Formula, Space group, System, measured, Method, Remark, Ionization potential [eV]
SnGeSb₄Se₈, -, nanosheet, -, PBEsol, doubtful, 5.44
wurtzite ZnS, P6₃mc, "(101̄0) face, 6.6 Å film", ZnS (phase not stated): ionisation energy 7.5 eV (photothreshold), PBEsol, -, 5.97
WSeTe, -, "neutral V_Se in a sheet, 36-atom cell", -, HSE06@PBE, doubtful, 5.46
MgZnSe2, R3m, "(11-20) surface, 12.2 Å film", -, LDA, -, 5.99
β-V₂O₅, -, "nanosheet, 2 layers", -, optB88-vdW, -, 9.06
GaAl₂As₃, Imm2, "(100) face, 10.2 Å film", -, PBE, -, 5.20
HfZrO₄, P2₁/m, "(010) face, 7.2 Å film", -, PBE0@PBE, -, 7.56
NiGa2S4, P-3m1, "sheet, 1 layer", -, r2SCAN+D3(BJ), not the ground state, 4.84
α-SnSe, Pnma, "nanosheet, 2 layers", "SnSe (orthorhombic (GeS-type, Pnma)): ionisation energy 4.92 eV ((100) face, XPS secondary cut-off)", HSE06@PBE, -, 4.64
AlGa₅Se₆, -, nanosheet, -, HSE06, doubtful, 6.30
SnSiGe2, I-42d, "(110) surface, 4.2 Å film, hydrogen-capped", -, r2SCAN, -, 5.08
MoSSe, P3̄m1, "nanosheet, 1 layer", -, PBE, doubtful, 6.02
InAlPSb, P3m1, "(112̄0) face, 8.5 Å film", -, PBEsol, -, 4.92
zinc-blende GaP, F4̄3m, "(110) face, 5.8 Å film", ionisation energy 6.01 eV ((110) face), WC, -, 5.43
PbSn₂SSe₂, P3̄m1, "(101̄0) face, 7.3 Å film", -, PBE, -, 4.87
Sc₂InN₃, P3̄m1, "(101̄0) face, 5.6 Å film", -, rev-vdW-DF2, -, 4.14
HfO2, P42/nmc, "(100) surface, 3.6 Å film", -, PBE+rVV10L, -, 6.18
N-melilite La₂Si₃N₄O₃, -, "(100) face, 11.7 Å film", -, PBEsol, -, 4.10
antifluorite K₂Te, -, "(111) face, 4.8 Å film", -, PBEsol, -, 3.42
wurtzite SiGe, P63mc, "(11-20) surface, 5.9 Å film, hydrogen-capped", -, HSE06@PBE, -, 5.49
HfTiS₄, C2/c, "nanosheet, 2 layers", -, PBE+D3(BJ), -, 6.02
GaAlP₂, R3m, "(112̄0) face, 5.8 Å film", -, RPBE, -, 5.51
VReSe₄, -, nanosheet, -, MS2, -, 5.31
alpha-Sn, Fd-3m, "(110) surface, 11.8 Å film, hydrogen-capped", -, LDA, -, 4.56